First-principles data

At the DFT (PBEsol) level, hexagonal-diamond Ge shows an a-axis lattice constant of 3.998 Å and a length of lattice vector c of 6.593 Å. When Ge (P63/mmc) is measured, a = 3.986, c = 6.577 Å (nanostructure, synchrotron X-ray diffraction).